Simulation summary

formula & space group & case & method & remark & highest phonon wavenumber at q = 0 (without LO–TO splitting) [cm-1] & expt. \\
\hline
fluorite MgF2 & Fm-3m & -1% uniaxial strain along [110] & vdW-DF-cx & without LO-TO splitting & 405 & unstrained MgF2 (P42/mnm): highest zone-centre phonon = 515 cm⁻¹ (polarized Raman scattering at room temperature) \\
Hg4Zn4S7Se & P3m1 & -3% uniaxial strain along [0001] & PBE & without LO-TO splitting & 322 & - \\
ilmenite-type ZnSnO$_{3}$ & - & +1.5% biaxial strain in the (0001) plane, other dimensions held & PET-OMat-S (machine-learned potential) & without LO-TO splitting & 559 & - \\
As2 Ga2 P2 Pb1 Sn1 & Cm & - & PET-MAD-S 1.6 (machine-learned potential) & without LO-TO splitting & 299 & - \\
Co3 Ir1 Si4 & R3 & - & GFN1-xTB (tight binding) & without LO-TO splitting & 386 & - \\
Ge3Si & P-6m2 & +1.5% uniaxial strain along [0001] & r²SCAN & without LO-TO splitting & 397 & - \\
C2 Si1 Ti1 & R3m & - & MACE-MPA-0 (machine-learned potential) & without LO-TO splitting & 615 & - \\
Hf1 S1 Se1 & P2$_{1}$/m & - & r²SCAN+rVV10 & without LO-TO splitting & 314 & - \\
KNbH3 & Pm-3m & +2% biaxial strain in the (111) plane, other dimensions held & PBEsol & without LO-TO splitting & 1327 & - \\
LiLaSb2O7 & I-4m2 & - & PET-OMat-S (machine-learned potential) & without LO-TO splitting & 797 & - \\
Li1 Sb1 Te2 & R$\bar{3}$m & - & PET-MAD-S 1.6 (machine-learned potential) & without LO-TO splitting & 211 & - \\
ordered Ge$_{0.375}$Si$_{0.625}$ & Cm & -0.75% uniaxial strain along [100] & PET-OMat-S (machine-learned potential) & without LO-TO splitting & 481 & - \\